Simulation summary

* Al6N3PAs2 in Cm, -4.5% uniaxial strain along [001]: PET-OMAD-S (machine-learned potential) volume 15.0 Å³/atom
* ordered Hf0.25Zr0.75O2 in Immm: PBE volume 13.0 Å³/atom
* NZr3 in R-3c, -0.75% (0001) biaxial strain: PET-OMAD-S (machine-learned potential) volume 17.3 Å³/atom
* AlB3N4 in Pmm2: CHGNet 0.3.0+D3(BJ) (machine-learned potential) volume 9.9 Å³/atom
* CdO in P42/mnm: BLYP volume 18.1 Å³/atom [lab value: CdO (Fm-3m): volume = 12.94 Å³/atom (diffraction)]
* NbWS3Se in P3m1, +1.5% biaxial strain in the (0001) plane: rev-vdW-DF2 volume 19.7 Å³/atom
* FeHf2KO6 in Amm2: PBEsol (remark: not the ground state) volume 13.6 Å³/atom
* AgCuZr4 in C2/m, +1.5% (010) biaxial strain: PBEsol volume 20.0 Å³/atom
* C in Fd-3m, +1.5% (001) biaxial strain: PBEsol volume 5.8 Å³/atom [lab value: unstrained C (Fd-3m): volume = 5.67 Å³/atom (293 K, diffraction)]
* ClCsIK in P4/mmm: PET-OMAD-S (machine-learned potential) volume 45.0 Å³/atom
* CrSnTi in Pnma: PBE volume 17.2 Å³/atom
* Ge4Ni3Pt in Pmc21, uniaxial strain ∥ [100]: +4.5%: SevenNet-0 (machine-learned potential) volume 14.5 Å³/atom